Simulation summary

Compound & Space group & Functional & Remark & Result & experiment \\
\hline
monoclinic indium gallium aluminum phosphide (InGaAlP3) & No. 8 & PET-OMAD-S+D3(BJ) (machine-learned potential) & - & shear modulus (Hill average) 36.91 GPa; Young's modulus (Hill average) 96.05 GPa; Poisson's ratio (Hill average) 0.301; Vickers hardness (empirical estimate) 5.573 GPa; longitudinal speed of sound in a polycrystal 5.721 km/s; transverse speed of sound in a polycrystal 3.052 km/s & - \\
orthorhombic CdIn2GeSb2As2 & No. 42 & SG4 & - & shear modulus (Hill average) 21.88 GPa; Young's modulus (Hill average) 57.41 GPa; highest zone-centre vibration of the computed cell 234.7 cm⁻¹; energy of mixing from CdIn2GeAs4 and CdIn2GeSb4 in the I-42m structure 21.15 meV/atom; Poisson's ratio (Hill average) 0.312; longitudinal speed of sound in a polycrystal 3.754 km/s & - \\
tetragonal Cs2GeCl4Br2 & No. 139 & LDA & - & shear modulus (Hill average) 9.65 GPa; Young's modulus (Hill average) 24.75 GPa; elastic constant C11 33.59 GPa; elastic constant C12 10.17 GPa; elastic constant C13 14.79 GPa & - \\
beta-Y2Si2O7 & C2/m & PBEsol & - & shear modulus (Hill average) 59.50 GPa; Young's modulus (Hill average) 157.0 GPa; Poisson's ratio (Hill average) 0.319; longitudinal speed of sound in a polycrystal 7.458 km/s; transverse speed of sound in a polycrystal 3.842 km/s; elastic Debye temperature 545.4 K & shear modulus = 65 GPa, Young's modulus = 188 GPa (beta (type C), ceramic, 300 K, nanoindentation), Poisson's ratio = 0.32 \\
hexagonal intermetallic Ta2PtAl3 & No. 194 & EAM (force field) & doubtful: it relaxed to a cell whose proportions differ from the given one's by over 8% & shear modulus (Hill average) 27.71 GPa; Young's modulus (Hill average) 77.77 GPa; elastic constant C11 174.0 GPa; elastic constant C12 113.5 GPa; elastic constant C13 110.5 GPa; elastic constant C33 190.6 GPa & - \\
monoclinic SnGe2Si6C & No. 8 & PET-MAD-S 1.6 (machine-learned potential) & - & shear modulus (Hill average) 57.42 GPa; Young's modulus (Hill average) 141.8 GPa; highest zone-centre vibration of the computed cell 623.4 cm⁻¹; energy of mixing from Ge3Si6C and Sn3Si6C in the Cm structure -35.33 meV/atom; Poisson's ratio (Hill average) 0.235; Vickers hardness (empirical estimate) 8.670 GPa & - \\
monoclinic ordered HfS1.5Se0.5 & No. 12 & PET-MAD-S 1.6+D3(BJ) (machine-learned potential) & - & shear modulus (Hill average) 19.43 GPa; Young's modulus (Hill average) 48.85 GPa; Poisson's ratio (Hill average) 0.257 & - \\
cubic rubidium hexafluorotantalate (RbTaF6) & No. 225 & LDA & - & shear modulus (Hill average) 6.04 GPa; Young's modulus (Hill average) 16.65 GPa; elastic constant C11 60.42 GPa; elastic constant C12 4.21 GPa; elastic constant C44 0.37 GPa & - \\
tetragonal Ti2VCN2 & No. 139 & PET-OMAD-S (machine-learned potential) & - & shear modulus (Hill average) 177.0 GPa; Young's modulus (Hill average) 437.2 GPa; elastic constant C11 536.5 GPa; elastic constant C12 203.5 GPa; elastic constant C13 126.3 GPa; elastic constant C33 500.2 GPa & - \\
tetragonal intermetallic Sc2Ta3TiFe6 & No. 107 & PET-OMat-S (machine-learned potential) & - & shear modulus (Hill average) 80.90 GPa; Young's modulus (Hill average) 209.2 GPa; highest zone-centre vibration of the computed cell 311.0 cm⁻¹; energy of mixing from ScTi2Fe3 and ScTa2Fe3 in the P4/mmm structure -11.60 meV/atom; Poisson's ratio (Hill average) 0.293; longitudinal speed of sound in a polycrystal 5.308 km/s & - \\
orthorhombic intermetallic Ca2Ag5AuGa4 & No. 71 & PET-MAD-S 1.6 (machine-learned potential) & - & shear modulus (Hill average) 35.83 GPa; Young's modulus (Hill average) 92.84 GPa; highest zone-centre vibration of the computed cell 229.7 cm⁻¹; energy of mixing from CaAg3Ga2 and CaAu3Ga2 in the Cmmm structure -3.153 meV/atom; Poisson's ratio (Hill average) 0.296; longitudinal speed of sound in a polycrystal 3.974 km/s & - \\
cubic cesium hexafluorohafnate (Cs2HfF6) & No. 225 & LDA & - & shear modulus (Hill average) 5.44 GPa; Young's modulus (Hill average) 15.13 GPa; elastic constant C11 28.89 GPa; elastic constant C12 20.25 GPa; elastic constant C44 6.34 GPa & - \\
monoclinic ordered Hg0.5Zn0.5S0.25Te0.5Se0.25 & No. 6 & PET-OMAD-S (machine-learned potential) & - & shear modulus (Hill average) 17.68 GPa; Young's modulus (Hill average) 47.47 GPa; Poisson's ratio (Hill average) 0.342; longitudinal speed of sound in a polycrystal 3.288 km/s; transverse speed of sound in a polycrystal 1.610 km/s; elastic Debye temperature 178.7 K & - \\
monoclinic ordered ZrS1.5Se0.5 & No. 12 & PET-MAD-S 1.6+D3(BJ) (machine-learned potential) & - & shear modulus (Hill average) 18.86 GPa; Young's modulus (Hill average) 47.92 GPa; Poisson's ratio (Hill average) 0.270 & - \\
tetragonal intermetallic Ti6Fe4ZnIn & No. 139 & MACE-MPA-0 (machine-learned potential) & - & shear modulus (Hill average) 57.83 GPa; Young's modulus (Hill average) 150.4 GPa; highest zone-centre vibration of the computed cell 320.5 cm⁻¹; energy of mixing from Ti3Fe2Zn and Ti3Fe2In in the P4/mmm structure -2.225 meV/atom; Poisson's ratio (Hill average) 0.301; longitudinal speed of sound in a polycrystal 5.562 km/s & - \\
tetragonal calcium zinc germanide (CaZnGe) & No. 129 & PET-MAD-S 1.6 (machine-learned potential) & - & shear modulus (Hill average) 35.35 GPa; Young's modulus (Hill average) 87.59 GPa; elastic constant C11 106.2 GPa; elastic constant C12 25.77 GPa; elastic constant C13 37.78 GPa; elastic constant C33 88.67 GPa & - \\